{"formula": "PbCdI4", "sg": "P3m1", "xc": "LDA", "volume [Å³ per atom]": 36.5}
{"formula": "layered lithium cobalt oxide", "experiment": "highest zone-centre phonon = 595 cm⁻¹ (rhombohedral layered, Raman spectroscopy)", "xc": "GGA-PBEsol", "remark": "without LO-TO splitting", "highest zone-center phonon [cm⁻¹]": 587}
{"formula": "TaInPCl", "case": "sheet, +3% biaxial strain in its plane", "xc": "rSCAN", "remark": "doubtful", "work function [eV]": 4.33}
{"formula": "LaGa2", "sg": "P6/mmm", "case": "+0.75% biaxial strain in the (0001) plane", "xc": "GGA-PBEsol", "density of states within about 0.2 eV of the Fermi level [states/eV per atom]": 0.566, "mean Fermi velocity [10⁵ m/s]": 4.499, "energy relative to the unstrained cell [meV/atom]": 1.377, "mean in-plane stress, positive in tension [GPa]": 1.308}
{"formula": "Pb2ZrHfO6", "sg": "P4/mmm", "xc": "SevenNet-0 (machine-learned potential)", "volume [Å³ per atom]": 14.6}
{"formula": "fcc titanium", "xc": "revPBE", "elastic constant C44 [GPa]": 60.47}
{"formula": "D03 Fe3Ga", "xc": "r²SCAN", "lowest optical phonon at the zone centre (negative if imaginary) [cm⁻¹]": 181.4}
{"formula": "Mn3ZnC", "sg": "Pm-3m", "case": "spins ferromagnetic", "experiment": "Mn3ZnC (perovskite, Pm-3m): saturation moment per atom = 0.6 μB", "xc": "RPBE", "magnetic moment [μB per atom]": 1.37}
{"formula": "MgZn4O5", "sg": "R-3m", "xc": "GGA-PBE", "remark": "doubtful", "static dielectric constant": 24.5}
{"formula": "Zr3NbC4", "sg": "R-3m", "case": "+2% biaxial strain in the (0001) plane, other dimensions held", "xc": "LDA", "density of states within about 0.2 eV of the Fermi level [states/eV per atom]": 0.284}
{"formula": "Cs2Sn2Cl3Br3", "sg": "Pmm2", "xc": "GGA-PBEsol", "volume [Å³ per atom]": 35.9}
{"formula": "Zr2Ni2GeSi3", "sg": "Pm", "xc": "GGA-PBE", "mean distance from the Zr site to its 12 nearest neighbours [Å]": 2.935}
{"formula": "gallium telluride", "case": "sheet", "xc": "LDA", "calculated smallest direct gap [eV]": 2.067}
{"formula": "BiSbSe3", "case": "sheet, +2% uniaxial strain along a shortest lattice vector", "xc": "r2SCAN+D3(BJ)", "calculated smallest direct gap [eV]": 1.222}
{"formula": "SnSi7C8", "sg": "R3m", "case": "+1% biaxial strain in the (0001) plane, other dimensions held", "xc": "GGA-PBE", "electron effective mass [electron masses]": 0.43}
{"formula": "Sn2GeSi5", "sg": "Cmm2", "xc": "r²SCAN", "lattice constant a [Å]": 8.088, "lattice constant b [Å]": 8.110, "lattice constant c [Å]": 5.782, "density [g/cm³]": 3.945, "mean distance to the nearest neighbour [Å]": 2.445}
{"formula": "Ga2TeSe", "sg": "R3m", "xc": "PBE+D3", "shear modulus (Hill average) [GPa]": 17.64, "Young's modulus (Hill average) [GPa]": 43.50, "elastic constant C11 [GPa]": 76.51, "elastic constant C12 [GPa]": 21.02, "elastic constant C13 [GPa]": 11.45}
{"formula": "Mg3Zn3TeS2Se3", "sg": "P31m", "xc": "GGA-PBE", "elastic constant C13 [GPa]": 32.23, "elastic constant C33 [GPa]": 91.12, "elastic constant C44 [GPa]": 16.57, "Poisson's ratio (Hill average)": 0.326, "longitudinal speed of sound in a polycrystal [km/s]": 4.467, "transverse speed of sound in a polycrystal [km/s]": 2.269}
{"formula": "Cu3In", "sg": "P-3m1", "case": "at 2 GPa", "xc": "WC", "remark": "doubtful", "density of states within about 0.2 eV of the Fermi level [states/eV per atom]": 0.298}
{"formula": "YSeH", "sg": "P-6m2", "case": "+1.5% biaxial strain in the (0001) plane", "xc": "GGA-PBE", "electron effective mass [electron masses]": 0.28}
{"formula": "NaLiAg2In4S8", "sg": "C2", "xc": "HSE06@PBE", "calculated smallest direct gap [eV]": 2.202}
{"formula": "hcp copper", "case": "+1% biaxial strain in the (0001) plane", "experiment": "unstrained Cu (Fm-3m): volume = 11.81 Å³/atom (diffraction)", "xc": "PET-OMAD-S (machine-learned potential)", "volume [Å³ per atom]": 11.5}
{"formula": "Ti2N", "sg": "R-3m", "xc": "PET-MAD-S 1.6 (machine-learned potential)", "shear modulus (Hill average) [GPa]": 65.41, "Young's modulus (Hill average) [GPa]": 173.6, "elastic constant C11 [GPa]": 330.4, "elastic constant C12 [GPa]": 93.08, "elastic constant C13 [GPa]": 80.35, "elastic constant C33 [GPa]": 334.6}
{"formula": "Ta3AlC2", "sg": "P63/mmc", "case": "+1.2% biaxial strain in the (0001) plane", "xc": "GGA-PBEsol", "density of states within about 0.4 eV of the Fermi level [states/eV per atom]": 0.230, "energy relative to the unstrained cell [meV/atom]": 5.693, "mean in-plane stress, positive in tension [GPa]": 5.654}